Computed values

[DFT (r2SCAN)] HfSiO4 [#115]: formation energy = -2.90 eV/atom; vs experiment: HfSiO4 (I41/amd): formation enthalpy = -2050 kJ/mol (powder, 298 K, drop solution calorimetry)